ordered PbS0.75Se0.25 in R-3m, -2.4% uniaxial strain along [0001], other dimensions held by PET-MAD-S 1.6 (machine-learned potential) (remark: without LO-TO splitting) -> maximum zone-center phonon frequency (no LO-TO splitting) 242 cm^-1
intermetallic Ti4RhAl7 in Pmmm by PET-OMat-S (machine-learned potential) (remark: without LO-TO splitting) -> maximum zone-center phonon frequency (no LO-TO splitting) 352 cm^-1
intermetallic CoAg3 in P-6m2 by EAM (force field) (remark: without LO-TO splitting) -> maximum zone-center phonon frequency (no LO-TO splitting) 228 cm^-1
InAlPSb in Pmm2 by GGA-PBE (remark: without LO-TO splitting) -> maximum zone-center phonon frequency (no LO-TO splitting) 350 cm^-1
lithium aluminum oxide LiAlO2 in P3m1 by GGA-PBE (remark: without LO-TO splitting) -> maximum zone-center phonon frequency (no LO-TO splitting) 857 cm^-1
gallium sulfide GaS, sheet, +1% uniaxial strain in its plane, at right angles to a shortest lattice vector by GGA-PBE (remark: without LO-TO splitting) -> maximum zone-center phonon frequency (no LO-TO splitting) 355 cm^-1
barium zirconium lead oxide Ba2ZrPbO6 in P4/mmm, -1.2% biaxial strain in the (001) plane by GGA-PBEsol (remark: without LO-TO splitting) -> maximum zone-center phonon frequency (no LO-TO splitting) 679 cm^-1
scandium niobium sulfide ScNbS3 in R-3 by PET-OMAD-S (machine-learned potential) (remark: without LO-TO splitting) -> maximum zone-center phonon frequency (no LO-TO splitting) 370 cm^-1
cassiterite (SnO2), +0.8% uniaxial strain along [001] by GGA-PBEsol (remark: without LO-TO splitting) -> maximum zone-center phonon frequency (no LO-TO splitting) 735 cm^-1; vs experiment: unstrained SnO2 (rutile, P42/mnm): highest zone-centre phonon = 776 cm⁻¹ (B2g Raman)
ordered In0.5Ga0.5N in P3m1 by GGA-PBEsol (remark: without LO-TO splitting) -> maximum zone-center phonon frequency (no LO-TO splitting) 680 cm^-1
magnesium zinc oxide Mg5Zn2O7 in C2/m, +4.5% uniaxial strain along [010] by r²SCAN (remark: without LO-TO splitting) -> maximum zone-center phonon frequency (no LO-TO splitting) 602 cm^-1
AlBN2 in P3m1, at 8 GPa by GGA-PBEsol (remark: without LO-TO splitting) -> maximum zone-center phonon frequency (no LO-TO splitting) 1048 cm^-1
2H-WSe2 in P63/mmc, at 6 GPa by rev-vdW-DF2 (remark: without LO-TO splitting) -> maximum zone-center phonon frequency (no LO-TO splitting) 312 cm^-1; vs experiment: WSe2 (P63/mmc) at ambient pressure: highest zone-centre phonon = 310 cm⁻¹ (resonant Raman scattering)
Al4PAs2Sb in Pm, -2.25% biaxial strain in the (010) plane by GFN1-xTB (tight binding) (remark: without LO-TO splitting) -> maximum zone-center phonon frequency (no LO-TO splitting) 443 cm^-1
TlBiS2 in R-3m, -0.75% biaxial strain in the (0001) plane by PET-OMat-S (machine-learned potential) (remark: without LO-TO splitting) -> maximum zone-center phonon frequency (no LO-TO splitting) 238 cm^-1
β-SnSe, +0.8% biaxial strain in the (010) plane by rev-vdW-DF2 (remark: without LO-TO splitting) -> maximum zone-center phonon frequency (no LO-TO splitting) 162 cm^-1
PtIrSi in F-43m by MACE-MPA-0 (machine-learned potential) (remark: without LO-TO splitting) -> maximum zone-center phonon frequency (no LO-TO splitting) 330 cm^-1
ZnSiN2 in P3m1, +0.8% uniaxial strain along [1-100] by GGA-PBEsol (remark: without LO-TO splitting) -> maximum zone-center phonon frequency (no LO-TO splitting) 996 cm^-1
lithium silver oxide Li3Ag5O4 in C2/m by r²SCAN (remark: without LO-TO splitting) -> maximum zone-center phonon frequency (no LO-TO splitting) 864 cm^-1
ScMn2AlAs in I4mm by SevenNet-0 (machine-learned potential) (remark: without LO-TO splitting) -> maximum zone-center phonon frequency (no LO-TO splitting) 342 cm^-1
Heusler LuCu2In in Fm-3m, at 15 GPa by PET-MAD-S 1.6 (machine-learned potential) (remark: without LO-TO splitting) -> maximum zone-center phonon frequency (no LO-TO splitting) 204 cm^-1
Al7P6As in R3m by GFN1-xTB (tight binding) (remark: without LO-TO splitting) -> maximum zone-center phonon frequency (no LO-TO splitting) 431 cm^-1
WS2, sheet by Stillinger-Weber (force field) (remark: without LO-TO splitting) -> maximum zone-center phonon frequency (no LO-TO splitting) 486 cm^-1
In2Ga3PAs4 in R3m by PET-MAD-S 1.6+D3(BJ) (machine-learned potential) (remark: without LO-TO splitting) -> maximum zone-center phonon frequency (no LO-TO splitting) 358 cm^-1